Within HSE06 hybrid DFT, K2HfO3 (P6_3/mcm) is found to have a calculated least direct gap of 5.77 eV.
Within r2SCAN meta-GGA, Fe3Ir (P-6m2) is found to have a formation energy of 0.05 eV/atom.
Within r²SCAN+U, orthorhombic perovskite FeTiO3 is found to have a magnetic moment of 0.00 μB/atom.
AlSiP (R3m) was studied in r2SCAN meta-GGA, where its bulk modulus equals 91 GPa.
YFe2Al2B (P4/mmm) was studied in r2SCAN meta-GGA, where its shear modulus equals 87.4 GPa and its Young's modulus equals 207 GPa.
CaMn2F6 (P4_2/mnm) was studied in r²SCAN+U, where its shear modulus equals 27 GPa and its Young's modulus equals 75 GPa.
Within r2SCAN meta-GGA, Tc2FeSi (Fm-3m) is found to have a volume of 12.8 Å³/atom.
The (101) surface of Ti3SbN (Imma) was studied in r2SCAN meta-GGA, where its surface energy equals 1.43 J/m2.
Ga3AlN4 (Pmn2_1) was studied in r2SCAN meta-GGA, where its bulk modulus equals 201 GPa.
Within r²SCAN+rVV10, GeAs2Te4 (R-3m) is found to have a volume of 28.0 Å³/atom.
Y2CoC (Cmcm) was studied in r2SCAN meta-GGA (remark: the magnetic order is undecided), where its magnetic moment equals 0.00 μB/atom.
Within r2SCAN meta-GGA, β-Fe2O3 is found to have a formation energy of -1.63 eV/atom. As measured, Fe2O3 (R-3c) has a formation enthalpy of -824.2 kJ/mol, or -1.708 eV/atom.
Within r²SCAN+rVV10, Ag2HgSnSe2S2 (C2) is found to have a formation energy of -0.28 eV/atom.
Within r2SCAN meta-GGA, half-Heusler ScNiSb is found to have a bulk modulus of 113 GPa.
Tl2GeAs2S6 (P-3) was studied in HSE06 hybrid DFT, where its calculated band gap equals 1.32 eV.
V3Si2O8 (P21/c) was studied in r2SCAN meta-GGA, where its bulk modulus equals 138 GPa.
ScPtBi (P4/nmm) was studied in r2SCAN meta-GGA, where its formation energy equals -0.73 eV/atom.
the Ba2Ir5B4(010) surface (Fmmm) was studied in r2SCAN meta-GGA, where its surface energy equals 1.07 J/m2.
Within r2SCAN meta-GGA, the Lu4CoGe8(112) surface (Pmm2) (ISPIN = 1) is found to have a surface energy of 1.12 J/m2.
Within r2SCAN meta-GGA, SrCa2Rh6P6 (Immm) is found to have a calculated band gap of 0.00 eV.
Y2RuGe2 (C2/m) was studied in r2SCAN meta-GGA, where its bulk modulus equals 104 GPa.
ScPS4 (I-4) was studied in r²SCAN+rVV10, where its formation energy equals -0.93 eV/atom.
Within PBEsol+DMFT at 600 K with a fixed double counting, paramagnetic, Mn3Fe (Pmmm) is found to have a paramagnet's gap by DMFT of 0.0 eV, a largest instantaneous local moment along one axis by DMFT of 3.40 μB and a paramagnet's largest lasting local moment along one axis by DMFT of 3.11 μB.
NiAs-type TiSb (P6_3/mmc) (ISPIN = 1) was studied in r2SCAN meta-GGA, where its volume equals 22.0 Å³/atom. In the lab, TiSb (P63/mmc) shows a volume of 22.91 Å³/atom (diffraction).